Calculated properties

When CoP4 in Immm (at 6 GPa) is calculated with DFT (PBEsol), the electronic density of states near the Fermi level (within about 0.2 eV) is 0.501 states/eV per atom. When TiMn2 in P63/mmc (+3% uniaxial strain along [1-100], other dimensions held) is calculated with PET-OMAD-S (machine-learned potential), the E(ε) − E(0) is 8.823 meV per atom and the axial stress under uniaxial loading (tensile positive) is 7.548 GPa. When SnGe3 in P3m1 (+0.8% biaxial strain in the (0001) plane) is calculated with DFT (PBEsol), the unit cell dimension a is 4.187 angstrom, the c is 6.855 angstrom, the volumetric mass density is 5.370 g/cm^3, the nearest-neighbor distance averaged over all atoms is 2.522 angstrom, the shortest bond length from Sn to its first coordination sphere is 2.600 angstrom and the distance from Sn to its farthest first-shell neighbor is 2.654 angstrom. When Sr2CaMoO6 in Fm-3m (at 4.5 GPa) is calculated with PET-OMat-S (machine-learned potential), the volume is 13.9 Å³/atom. In the lab, Sr2CaMoO6 (P21/c) at ambient pressure shows a volume of 13.79 Å³/atom (diffraction). When alpha-titanium (under biaxial strain of -2.4% in the (0001) plane) is calculated with DFT (PBEsol), the electronic density of states near the Fermi level (within about 0.2 eV) is 1.089 states/eV per atom and the ⟨vF⟩ is 2.661 10⁵ m/s. We ran DFT (PBE) on A15 Nb3Rh and found that its calculated band gap is 0.00 eV. In experiments on it, the band gap is 0 eV (A15, a metal, no gap). We ran DFT (r2SCAN) on TaSi2 in I4/mmm and found that its volume is 14.5 Å³/atom. When TaSi2 (P6422) is measured, the volume is 14.47 Å³/atom (diffraction). We ran MACE-MPA-0 (machine-learned potential) on β-tungsten monoboride and found that its volume is 10.4 Å³/atom. Experimentally, WB (I41/amd) has a volume of 10.27 Å³/atom (diffraction).